DFT (LDA) predicts that Cr3Te [Fm-3m] (remark: doubtful) has an enthalpy of formation of 0.4 eV atom⁻¹.
DFT-r2SCAN predicts that HfZrSi2O8 [Amm2] (remark: doubtful: it includes the strain energy of another functional's geometry) has an enthalpy of formation of -2.9 eV atom⁻¹.
PET-MAD-S 1.6 (machine-learned potential) predicts that PtSb [Fm-3m] has an enthalpy of formation of -0.2 eV atom⁻¹. Experiment gives PtSb (P63/mmc) a formation enthalpy of -105 kJ/mol (298.15 K, direct synthesis calorimetry).
DFT-r2SCAN predicts that Ga2Al2SbPAs2 [Aem2] has an enthalpy of formation of -0.5 eV atom⁻¹.
r2SCAN+D3(BJ)-ATM gives AsPO5 [Cc] an enthalpy of formation of -1.6 eV atom⁻¹.
optB88-vdW gives VMoN2 [P-6m2] (remark: doubtful: it includes the strain energy of another functional's geometry) an enthalpy of formation of -1.0 eV atom⁻¹.
SevenNet-0 (machine-learned potential) predicts that rutile (TiO2) has an enthalpy of formation of -3.1 eV atom⁻¹. Measurements on TiO2 (P42/mnm) find a formation enthalpy of -945 kJ/mol (rutile, 298.15 K).
DFT (LDA) predicts that TiTaSi4 [P2_1/m] (P21/m configuration, 67% heteroatomic pairs) has an enthalpy of formation of -0.5 eV atom⁻¹.
DFT-PBEsol gives WGe2SiO8 [P3] an enthalpy of formation of -1.9 eV atom⁻¹.
DFT-r2SCAN gives Y4Sb2Se3 [P-43m] an enthalpy of formation of -1.2 eV atom⁻¹.
LAK predicts that TaVSe5 [C2/m] (remark: doubtful: it includes the strain energy of another functional's geometry) has an enthalpy of formation of -0.4 eV atom⁻¹.
DFT (LDA) predicts that ScB5N6 [P-62m] (remark: doubtful: it includes the strain energy of another functional's geometry) has an enthalpy of formation of -1.5 eV atom⁻¹.